First-principles data

PET-OMAD-S (machine-learned potential) predicts that LuZn₄ (I4/mmm, #139) has a GH of 31.43 GPa, an E_VRH of 83.60 GPa, a Poisson's ratio (Hill) of 0.330, a polycrystalline longitudinal sound velocity of 3.745 km s⁻¹, a transverse elastic wave velocity in the polycrystal of 1.887 km s⁻¹ and a Debye temperature (elastic) of 247.8 K.

PBEsol gives SrCaNi₈Sn₄ (I422, #97) ((110)-plane biaxial strain: +2.4%) a mean density of states in a window of roughly ±0.4 eV centred on EF of 0.727 states/eV per atom, a strain energy of 7.377 meV atom⁻¹ and a direction-averaged in-plane stress σip (positive for tension) of 3.086 GPa.

MACE-MPA-0 (machine-learned potential) predicts that Ba3SrCu4O8 (Cm) (+1% biaxial strain in the (010) plane) has a strain energy of 1.642 meV atom⁻¹ and a direction-averaged in-plane stress σip (positive for tension) of 1.567 GPa.

PBEsol gives tetragonal zircon bismuth vanadate ((100)-plane biaxial strain: -0.8%) (remark: doubtful) a me* of 1.25 m0.

MACE-MPA-0 (machine-learned potential) gives DyCu2Pb (Fm-3m) (remark: without LO-TO splitting) a highest optical phonon frequency at Γ of 128 cm^-1.

PET-OMAD-S (machine-learned potential) predicts that TaRuGe (P-6m2, #187) has a B0 of 220 GPa.

MACE-MPA-0 (machine-learned potential) gives BaMgAg₂Al (I-4m2, #119) a volume of 25.5 Å³ per atom.

PBEsol predicts that AuSn₂Sb₃ (Cm, #8) (Cm atomic arrangement) has a mean density of states in a window of roughly ±0.4 eV centred on EF of 0.278 states/eV per atom and a total energy with respect to the Cc-ordered phase of 11.67 meV atom⁻¹.

SevenNet-l3i5 (machine-learned potential) predicts that Cu₂ZnGeTe₃Se (Cm, #8) (P1 ordered phase, 50% dissimilar pairs) has an energy per atom referenced to the Cm-ordered phase with 50% unlike pairs of 0.000 meV atom⁻¹.

PBEsol gives Ni₃Ag (Pm-3m, #221) a B0 of 189 GPa.

r2SCAN+D3(BJ) gives KOsOBr₄ (C2/m, #12) a volume of 25.2 Å³ per atom.

r2SCAN gives La2RuFeSi4 (Amm2) a ΔEf of -0.71 eV/atom.

rev-vdW-DF2 predicts that ScSeCl (Pmmn, #59) has a volume of 24.6 Å³ per atom.

PBEsol predicts that Cs₂FeBrF₆ (I4/mmm, #139) (↑↓↑↓ spin stacking of (001) planes) has a highest spin moment of any atom of 4.045 Bohr magnetons and a ΔE relative to the FM-initialized calculation of -2.91 meV per Fe atom.

HSE06+BSE predicts that C4H6N4O3S2 (P-1) (at 2 GPa) has an Eb (lowest direct exciton) of 1.643 eV, an E_opt (first bright exciton) of 3.533 eV and a RI at 589 nm (incl. excitons) of 1.935.

MACE-MPA-0 (machine-learned potential) predicts that cadmium pyroniobate (Cd₂Nb₂O₇) (C2/m, #12) has a volume of 16.3 Å³ per atom. When Cd2Nb2O7 (Fd-3m) is measured, the volume is 12.67 Å³/atom (diffraction).